L10 HgPt | r2SCAN | density: 18.67 g/cm³ | cohesive energy: 3.08 eV/atom | states at Fermi level: 0.243 per eV per atom
MgInBiH (P4/nmm) | r2SCAN | formation energy: -0.08 eV/atom
zinc phosphorus triselenide (R-3), start: r²SCAN | GW (G0W0 from r2SCAN) | calculated band gap: 2.45 eV
Ca2Ge3Sr3 (I4cm) | r2SCAN | magnetic moment: 0.00 μB/atom
AlLaN2 (P4/nmm) | r2SCAN | density: 6.09 g/cm³ | energy above competing phases: 105 meV/atom | cohesive energy: 5.76 eV/atom
AsGa3O12P2 (I-4) | r2SCAN | formation energy: -2.08 eV/atom
AlNbO6PbSr (P4/nmm) | r2SCAN | density: 7.10 g/cm³ | cohesive energy: 5.99 eV/atom
IrLi2MgSi (R3m) | PBEsol | formation energy: -0.46 eV/atom
Co2Fe2MgSi3 (P-4m2) | r2SCAN | density: 6.49 g/cm³ | cohesive energy: 4.54 eV/atom | states at Fermi level: 0.205 per eV per atom
TlBeF3 (Cmc21) | r2SCAN | volume: 15.5 Å³/atom
BiRhTe (P3m1) | r2SCAN+rVV10 | volume: 24.4 Å³/atom
B2Ba3Se6 (C2/c) | r2SCAN+rVV10 | magnetic moment: 0.00 μB/atom
Sr4Al4Si4H3 (P3m1) | PBEsol | magnetic moment: 0.00 μB/atom
CoPTi (Pnma) | a learned potential, harmonic, on a structure that the potential relaxed and DFT didn't | lowest optical phonon at Γ (negative if imaginary) by a learned potential: 162 cm⁻¹ | highest phonon at Γ without the LO shift by a learned potential: 439 cm⁻¹ | lowest phonon among the waves that double the cell (negative if imaginary) by a learned potential: 108 cm⁻¹ | most imaginary phonon (negative, or 0 if there is none) by a learned potential: 0 cm⁻¹ | top of the phonon spectrum by a learned potential: 448 cm⁻¹ | mean phonon frequency by a learned potential: 287 cm⁻¹
wolframite-type manganese tungstate | PBEsol, Reuss's bound at 300 K | Reuss bulk modulus at 300 K by PBEsol: 126.1 GPa [expt.: bulk modulus = 131 GPa (single crystal, high-pressure single-crystal diffraction of Macavei and Schulz)]
Rb2UO4 (I4/mmm) | HSE06 | calculated least direct gap: 3.96 eV
NiSbZr (Pnma) | r2SCAN | volume: 17.8 Å³/atom
KCdAs3O6 (P3) | r2SCAN | density: 4.15 g/cm³ | cohesive energy: 3.86 eV/atom
K2SnAs2 (Ibam), temperature: 300 | r2SCAN+rVV10 | lattice thermal conductivity in its best direction at 300 K by the Boltzmann equation in r2SCAN: 1.16 W/(m K) | mean lattice thermal conductivity with one isotope of each element at 300 K by the Boltzmann equation in r2SCAN: 0.84 W/(m K) | mean width of the phonons, as a share of their frequency, in r2SCAN with dispersion forces at 300 K: 5.4 % | share of the lattice thermal conductivity that is tunnelling between modes in r2SCAN with dispersion forces at 300 K: 14 % | share of the heat-carrying phonons' scattering that is by four-phonon collisions at 300 K by the Boltzmann equation in r2SCAN: 19 % | free path beyond which half of the heat is carried at 300 K by the Boltzmann equation in r2SCAN: 11.4 nm
Cu2Ge2Li5 (P-3m1), wavelength: 633, thickness: 10 | PBE, for the best-conducting or the mean polarisation | energy of the lowest plasmon for the best-conducting or the mean polarisation: 2.43 eV
AuIn4Li (I422) | r2SCAN | density: 8.44 g/cm³ | energy above competing phases: 69 meV/atom | cohesive energy: 2.65 eV/atom | states at Fermi level: 0.37 per eV per atom
H3Pd4 (Pm-3m) | r2SCAN | formation energy: -0.06 eV/atom
Ba2Zn2As2O (P-6m2) | r2SCAN | magnetic moment: 0.00 μB/atom
O4SbTa (C2/c) | HSE06 | magnetic moment: 0.00 μB/atom
Pd3ZnIn2 (P-3m1) | PBEsol | density: 10.59 g/cm³ | states at Fermi level: 0.35 per eV per atom
Cd3Cl6S8Ti4 (C2/m) | an independent-particle absorption spectrum (r2SCAN+D4, shifted to HSE06's gap) | electronic permittivity by independent particles: 7.40 | long-wave birefringence by independent particles: 0.506 | long-wave refractive index by independent particles: 2.72 | calculated height of the onset of absorption above the band gap: 0.43 eV
Si(OH)F3 (C2221) | r2SCAN+rVV10 | calculated excess of a free layer's least direct gap over its band gap: 0.00 eV | depth of a free layer's highest filled level below the vacuum's: 8.87 eV | step in the vacuum level across a free layer: 0.00 eV | calculated excess of a free layer's band gap over the crystal's: 0.03 eV | net moment of a free layer: 0 μB per nm²
Br5CsSn2 (Ima2) | DD-r2SCANH with spin-orbit coupling | calculated band gap: 3.90 eV [expt.: Br5CsSn2 (I4/mcm): optical gap = 3.3 eV (powder, diffuse reflectance)]
CoAs2 (P21/c), temperature: 300 | Boltzmann equation in PET-MAD, on a structure that the potential relaxed and DFT didn't | mean lattice thermal conductivity at 300 K by the Boltzmann equation in a learned potential: 24.43 W/(m K) | lattice thermal conductivity in its best direction at 300 K by the Boltzmann equation in a learned potential: 28.27 W/(m K) | lattice thermal conductivity in its worst direction at 300 K by the Boltzmann equation in a learned potential: 18.17 W/(m K) | ratio of the best direction's lattice thermal conductivity to the worst's at 300 K by the Boltzmann equation in a learned potential: 1.56 | mean lattice thermal conductivity with one isotope of each element at 300 K by the Boltzmann equation in a learned potential: 24.43 W/(m K) | mean width of the phonons, as a share of their frequency, at 300 K by the Boltzmann equation in a learned potential: 0.3 % [expt.: thermal conductivity = 11.7 W/(m K) (polycrystal, 300 K, total thermal conductivity)]
AlCdSbTe (P3m1) | r2SCAN | volume: 32.0 Å³/atom
molybdite (molybdenum trioxide) | r2SCAN+D4, averaged at 300 K | mean hole mass: 1.75 mₑ
lithium orthovanadate (P6_3mc) | HSE06 | calculated band gap: 5.78 eV [expt.: Li3VO4 (Pmn21): optical gap = 3.87 eV (single crystal, UV-visible transmission edge)]